- triclinic C30H15IN9 in P1, No. 1, under 2 GPa pressure: r²SCAN+D3(BJ) (remark: doubtful: the cell isn't fully relaxed) volume 10.5 Å³/atom; vs experiment: C30H15IN9 (P1) at ambient pressure: volume 12.48 Å³/atom (293 K, diffraction)
- orthorhombic C1 Li1 N1 in Pmmn, No. 59: LDA volume 10.6 Å³/atom; vs experiment: C1 Li1 N1 (Pnma): volume 17.69 Å³/atom (diffraction)